Simulation summary

formula & symmetry & system & method & remark & result & measured \\
\hline
As1 Ca1 Yb1 & I4/mmm, No. 139 & - & r2SCAN & - & density ρ 6.05 g/cm3; signed distance to the hull of all other phases (positive above) 98 meV/atom; E$_{coh}$ 3.40 eV atom⁻¹; DOS at the Fermi level 0.83 per eV per atom & - \\
Fe1 Na1 Pd2 & Fm$\bar{3}$m, No. 225 & - & r2SCAN & - & largest atomic magnetic moment 3.49 Bohr magnetons; saturation magnetic polarisation J$_{s}$ 0.74 T; absolute spin polarisation at the Fermi level 75 %; magnetic energy difference ΔE = E$_{other}$ − E$_{FM}$ (lowest-energy other order) 17 meV per magnetic atom & - \\
TlCuZrTe3 & Cmcm & - & r2SCAN+rVV10 & - & density ρ 7.36 g/cm3; signed distance to the hull of all other phases (positive above) -23 meV/atom; E$_{coh}$ 4.01 eV atom⁻¹ & - \\
NaAuSe2 & P21/c & - & r2SCAN+rVV10 & - & density ρ 6.66 g/cm3; signed distance to the hull of all other phases (positive above) -45 meV/atom; E$_{coh}$ 3.17 eV atom⁻¹ & - \\
RbPt4Si & Cmcm & no spin & r2SCAN & - & formation energy -0.45 eV atom⁻¹ & - \\
WTe$_{2}$ (tungsten telluride) & P6$_{3}$mc, No. 186 & - & r2SCAN+D4 & - & total magnetic moment per atom 0.00 μB/atom & - \\
H2 Rh1 Ti2 & I4/mmm, No. 139 & - & rev-vdW-DF2 & - & density ρ 6.59 g/cm3; signed distance to the hull of all other phases (positive above) 19 meV/atom; DOS at the Fermi level 0.87 per eV per atom & - \\
Co2 Ni3 Se7 Zn2 & C2, No. 5 & transition: Curie & r2SCAN linear response, Monte Carlo & - & linear-response Curie temperature T$_{C}$ 308 K & - \\
Ac1 Ce1 F6 & P2$_{1}$/m, No. 11 & - & r2SCAN+rVV10 & - & density ρ 6.99 g/cm3; signed distance to the hull of all other phases (positive above) 22 meV/atom; E$_{coh}$ 6.21 eV atom⁻¹ & - \\
Ga1 Gd6 Sn1 & Fm$\bar{3}$m, No. 225 & - & r2SCAN & - & calculated E$_{g}$ 0.00 eV & - \\
CsTaF$_{6}$ (cesium hexafluorotantalate(V)) & P6$_{3}$mc, No. 186 & - & PBE & - & formation energy -3.26 eV atom⁻¹ & - \\
Bi6Cr2O15 & Ccc2 & - & r2SCAN+rVV10 & - & formation energy -1.60 eV atom⁻¹ & - \\
Br2 F2 K1 V1 & P4/mmm, No. 123 & - & r2SCAN+U+rVV10 & - & density ρ 3.62 g/cm3; signed distance to the hull of all other phases (positive above) 23 meV/atom & - \\
NaIn4Br5 & Cmcm & - & HSE06 & - & calculated E$_{g}$ (direct) 1.43 eV & - \\
Al1 Ca2 O6 Ta1 & P2$_{1}$/c, No. 14 & - & r2SCAN & - & density ρ 5.77 g/cm3; signed distance to the hull of all other phases (positive above) -31 meV/atom; E$_{coh}$ 6.64 eV atom⁻¹ & - \\
Os1 Sb1 Te1 & P2$_{1}$/c, No. 14 & - & HSE06 with spin-orbit coupling & - & HSE06 direct–fundamental gap difference including SOC 0.29 eV; SOC-induced band gap narrowing (HSE06) 0.09 eV & - \\
B1 Cs1 Se3 & Cc, No. 9 & - & r2SCAN+rVV10 & - & formation energy -0.70 eV atom⁻¹ & - \\
Au2 Ge2 La1 & I4/mmm, No. 139 & - & r2SCAN & - & mean atomic volume 20.9 A^3/atom & - \\
As6 Li7 Mn5 & C222, No. 21 & - & r2SCAN & - & magnetic energy difference ΔE = E$_{other}$ − E$_{FM}$ (lowest-energy other order) -207 meV per magnetic atom & - \\
B4 La1 Ru4 & P4$_{2}$/n, No. 86 & - & PBE & - & density ρ 8.45 g/cm3; E$_{coh}$ 6.72 eV atom⁻¹; DOS at the Fermi level 0.79 per eV per atom & - \\
Lu2 O5 Ti1 & P2$_{1}$/m, No. 11 & - & r2SCAN & - & mean atomic volume 12.7 A^3/atom & - \\
N5 Si1 V1 Zn3 & P1, No. 1 & - & r2SCAN & - & mean atomic volume 11.0 A^3/atom & - \\
Co1 O8 S2 Tl1 & C2/m, No. 12 & - & r2SCAN & - & formation energy -1.37 eV atom⁻¹ & - \\
SmRh3B & Pm-3m & - & r2SCAN & - & density ρ 10.48 g/cm3; signed distance to the hull of all other phases (positive above) -55 meV/atom; DOS at the Fermi level 0.55 per eV per atom & - \\
Ba3 Cl2 In2 S5 & I4/mmm, No. 139 & - & r2SCAN+rVV10 & - & total magnetic moment per atom 0.00 μB/atom & - \\
rock-salt CsCl & Fm-3m & - & PBE & - & mean atomic volume 44.3 A^3/atom & volume 43.24 Å³/atom (diffraction) \\
B2 Eu1 F4 O2 & C2, No. 5 & - & r2SCAN & the magnetic order is undecided & largest atomic magnetic moment 6.77 Bohr magnetons; saturation magnetic polarisation J$_{s}$ 0.80 T; magnetic energy difference ΔE = E$_{other}$ − E$_{FM}$ (lowest-energy other order) 0.0 meV per magnetic atom & - \\
Fe1 I1 K2 O6 & Fm$\bar{3}$m, No. 225 & - & r2SCAN & - & formation energy -1.20 eV atom⁻¹ & - \\
MnPdAu & Cmmm & - & r2SCAN & - & calculated E$_{g}$ 0.00 eV & - \\
GdCdCrS4 & Imma & - & PBE & - & mean atomic volume 22.8 A^3/atom & - \\
Cl5 Cs4 Rb1 & Cmcm, No. 63 & - & PBE & - & mean atomic volume 52.5 A^3/atom & - \\
FeCo3H & Pm-3m & - & r2SCAN & - & formation energy 0.04 eV atom⁻¹ & - \\